{"compound": "Hg4S2SeTe", "space_group": "P-4m2, tetragonal", "method": "revTPSS", "volume [Å³/atom]": 29.6}
{"compound": "Ni6CuGe", "space_group": "P-6m2", "system": "+3% uniaxial strain along [1-100]", "method": "r2SCAN", "density of states within about 0.2 eV of the Fermi level [states/eV per atom]": 0.938, "spin polarisation near the Fermi level [%]": -59.39, "largest spin moment on one atom [μB]": 0.445}
{"compound": "In2Ga3P5", "space_group": "Cm, monoclinic", "system": "[010] axis strained by +2.4%, remaining dimensions unchanged", "observed": "Ga0.6In0.4P (alloy, F-43m): band gap 1.85 eV (approximate; 30-35 nm film made by In ion implantation of GaP(111) and annealing)", "method": "HSE06", "calculated band gap [eV]": 1.84}
{"compound": "MoRu3NiSi7", "space_group": "Pmm2", "method": "PET-OMat-S (machine-learned potential)", "remark": "doubtful: it relaxed to a cell whose proportions differ from the given one's by over 8%", "lowest optical phonon at the zone centre (negative if imaginary) [cm⁻¹]": 70.63}
{"compound": "C14H16N2O6", "space_group": "P-1, triclinic", "observed": "volume 9.51 Å³/atom (298 K, diffraction)", "method": "r2SCAN+D3(BJ)-ATM", "volume [Å³/atom]": 8.6}
{"compound": "SrCuSn", "space_group": "P63/mmc", "method": "r2SCAN", "density of states within about 0.2 eV of the Fermi level [states/eV per atom]": 0.805, "shear modulus (Hill average) [GPa]": 19.97, "Young's modulus (Hill average) [GPa]": 52.70, "elastic constant C11 [GPa]": 87.12, "elastic constant C12 [GPa]": 59.25, "elastic constant C13 [GPa]": 26.58}
{"compound": "Sr2IrCd2", "space_group": "C2/m, monoclinic", "method": "PBEsol+SOC", "remark": "doubtful: it includes the strain energy of another functional's geometry", "energy of formation [eV/atom]": -0.21}
{"compound": "CaNiF5", "space_group": "Immm", "method": "SevenNet-0 (machine-learned potential)", "remark": "doubtful: it relaxed to a cell whose proportions differ from the given one's by over 8%", "elastic Debye temperature [K]": 371.5}
{"compound": "C10H18", "space_group": "P2_1/c, monoclinic", "observed": "volume 7.68 Å³/atom (100 K, diffraction)", "method": "HSE06+D3", "volume [Å³/atom]": 7.4}
{"compound": "CdZn3SnO6", "space_group": "R3m, rhombohedral", "system": "+6.75% shear deformation between [1-100] and [0001]", "method": "r2SCAN", "calculated band gap [eV]": 0.25}
{"compound": "SC16 gallium arsenide", "space_group": "Pa-3, cubic", "system": "-4.5% [111] uniaxial strain", "observed": "unstrained GaAs (F-43m): volume 22.59 Å³/atom (diffraction)", "method": "Tersoff (force field)", "volume [Å³/atom]": 20.3}
{"compound": "Sc2Pb3Ge", "space_group": "Pm, monoclinic", "method": "PET-OMat-S (machine-learned potential)", "volume [Å³/atom]": 24.6}
{"compound": "InAl3P3Sb", "space_group": "Pmm2", "system": "-1% uniaxial strain along [001]", "method": "r2SCAN", "lattice constant a [Å]": 4.077, "lattice constant b [Å]": 4.079, "lattice constant c [Å]": 11.40, "density [g/cm³]": 3.595, "mean distance to the nearest neighbour [Å]": 2.446, "shortest distance from Al to its first shell of neighbours [Å]": 2.395}
{"compound": "Fe2PtNi9", "space_group": "Cmmm, orthorhombic", "system": "+1.5% [001] uniaxial strain", "method": "MACE-MPA-0 (machine-learned potential)", "energy relative to the unstrained cell [meV/atom]": 1.241, "uniaxial stress, positive in tension [GPa]": 2.364}
{"compound": "V4Re3", "space_group": "R-3m, rhombohedral", "method": "AM05", "density of states within about 0.2 eV of the Fermi level [states/eV per atom]": 0.477}
{"compound": "ZrP2O6H2", "space_group": "P-3m1, trigonal", "system": "in the unit cell of ZrP2O6F2", "method": "LDA", "calculated smallest direct gap [eV]": 4.386}